At the B3LYP level, wurtzite gallium(III) phosphide shows a computed minimum direct energy gap of 2.448 eV. As measured, GaP (P63mc) has a band gap of 2.19 eV (nanostructure, film, 10 K, photoluminescence excitation). According to HSE06, monoclinic nickel diarsenide (C2/c, #15) has a computed minimum direct energy gap of 1.538 eV. In experiments on NiAs2 (β, rammelsbergite, marcasite type, Pnnm), the band gap is 0.05 eV (ceramic, approximate thermal gap from 400-500 K data, sintered sample, resistivity versus temperature). According to HSE06@PBE, rhombohedral Li₂TaNbO₆ (R3̄, #148) (uniaxial strain ∥ [112̄0]: -1%) has a computed minimum direct energy gap of 4.943 eV. According to HSE06@PBE, monoclinic CdZnW₂O₈ (P2, #3) (uniaxial strain ∥ [010]: +3%) has a computed minimum direct energy gap of 4.750 eV. According to PBE0@PBE, trigonal Hf₃SnS₈ (P3̄m1, #164) (+1% (0001) biaxial strain) has a computed minimum direct energy gap of 3.317 eV. At the GW (G0W0@PBE) level, m-hafnium dioxide (+3% (001) biaxial strain) shows a computed minimum direct energy gap of 5.581 eV. Experiment gives unstrained HfO2 (monoclinic, P21/c) a smallest direct gap of 5.61 eV (powder, 300 K, diffuse reflectance). According to HSE06@PBE, tetragonal SrAl₂HfO₆ (P4/mmm, #123) (at 15 GPa) has a computed minimum direct energy gap of 4.740 eV. According to HSE06, trigonal In₃GaSe₃S (P3m1, #156) (+0.5% (0001) biaxial strain) has a computed minimum direct energy gap of 1.141 eV. According to PBE, W2TeO9 (Cmmm) has a computed minimum direct energy gap of 1.418 eV. At the PBE level, tetragonal PZT 50/50 (I4/m, #87) (+2.4% (001) biaxial strain) shows a computed minimum direct energy gap of 2.185 eV. According to HSE06, trigonal lithium indium telluride (P3m1, #156) has a computed minimum direct energy gap of 0.522 eV. In experiments on LiInTe2 (chalcopyrite, I-42d), the band gap is 1.46 eV. At the LDA level, cubic KBiZr₂O₆ (Fm3̄m, #225) shows a computed minimum direct energy gap of 0.920 eV. At the HSE06@PBE level, orthorhombic GeSi₃O₈ (Pmmm, #47) (strained +1.5% in shear between [001] and [100]) shows a computed minimum direct energy gap of 5.973 eV. At the PBEsol level, hexagonal cadmium(II) sulfide (P6₃/mmc, #194) shows a computed minimum direct energy gap of 0.400 eV. Experiment gives CdS (wurtzite, P63mc) a band gap of 2.42 eV (at Γ). At the HSE06@PBE level, a freestanding sheet of HfZr₃Se₆S₂ shows a computed minimum direct energy gap of 1.258 eV. According to PBE0, hexagonal LiRuN (P6₃mc, #186) (+2.4% (0001) biaxial strain) has a computed minimum direct energy gap of 1.996 eV. According to PBEsol, ScF3 (P-3m1) (at 12 GPa) (remark: doubtful) has a computed minimum direct energy gap of 5.935 eV. According to HSE03, a freestanding sheet of Pb₂SSe has a computed minimum direct energy gap of 1.834 eV. At the PBE level, rhombohedral Cd₅SSe₂Te₂ (R3m, #160) (uniaxial strain ∥ [0001]: -0.5%) (remark: doubtful: the gap is so narrow that the bands may be crossed or inverted) shows a computed minimum direct energy gap of 0.085 eV. According to GW (G0W0@PBEsol), hexagonal barium sulphide (P6₃/mmc, #194) (+2.4% axial strain along [11̄00] at fixed cross-section) has a computed minimum direct energy gap of 3.736 eV. Experimentally, unstrained BaS (phase not stated) has a smallest direct gap of 3.94 eV (2 K, at X). At the PBEsol level, cubic TiSi₅N₈ (F4̄3m, #216) shows a computed minimum direct energy gap of 3.174 eV. At the r²SCAN level, Al5InSb6 (P31m) shows a computed minimum direct energy gap of 1.234 eV. At the PBE level, Al3P2As (P3m1) (-3.6% biaxial strain in the (0001) plane, other dimensions held) shows a computed minimum direct energy gap of 2.300 eV. At the revTPSS level, hexagonal Ge₃Si₃N₈ (P6̄, #174) (-3% (0001) biaxial strain) shows a computed minimum direct energy gap of 3.635 eV.